Within DFT-PBEsol, Lu₃PtAu₂Sn₃ (Imm2, No. 44) is found to have a calculated band gap E_g of 0.00 eV.
Within hybrid DFT (HSE06), ScGaTeO6 (P42nm) is found to have a calculated band gap E_g of 3.82 eV.
Within hybrid DFT (HSE06), rock salt PbTe (Fm3̄m, No. 225) is found to have a calculated band gap E_g of 1.19 eV. When PbTe (Fm-3m) is measured, the band gap is 0.3 eV (rock-salt).
Within DFT (r2SCAN), Ti3InN (Cmcm) is found to have a calculated band gap E_g of 0.00 eV.
baddeleyite-type NbON was studied in an optimally tuned hybrid with spin-orbit coupling, where its calculated band gap E_g equals 2.43 eV. In experiments on NbON (P21/c), the optical gap is 2.1 eV (at an unstated temperature, on a film).
Within DFT (r2SCAN), Ba3MgGeN4 (Pnna) is found to have a calculated band gap E_g of 1.83 eV.
ordered PbSb₀.₂₅P₀.₇₅ (P3̄, No. 147) was studied in hybrid DFT (HSE06), where its calculated band gap E_g equals 0.83 eV.
HgBe₄Te₄Se (R3m, No. 160) was studied in hybrid DFT (HSE06), where its calculated band gap E_g equals 1.97 eV.